Computed values

Crystal, Space group, System, expt., Functional, Calculated bandgap [eV]
HfSnGe2O8, Cmmm, -, -, HSE06, 3.64
CdCl2-type NiCl2, R-3m, -4.5% biaxial strain in the (0001) plane, "unstrained NiCl2 (R-3m): band gap 4.7 eV (single crystal, 100 K, photoconductivity)", r2SCAN, 1.92
LaFe3Si2, P6/mmm, ferromagnetic, -, LDA, 0.00
ordered Sn0.5Ge0.5O2, Cmmm, "+1% (001) biaxial strain, out-of-plane dimension fixed", -, PBE0@PBE, 3.27
Mo6Cu7, R-3m, "+3% (0001) biaxial strain, out-of-plane dimension fixed", -, LDA, 0.00
vysotskite (PdS), P42/m, -, "band gap 1.6 eV (approximate, n-type)", r2SCAN, 0.15
cubic SrSnO3, Pm-3m, -, SrSnO3 (Pnma): band gap 4.0 eV (approximate value), PBEsol, 1.30
WTi3Si4, Pmm2, "-4.5% uniaxial deformation along [001], cell otherwise fixed", -, PBE, 0.00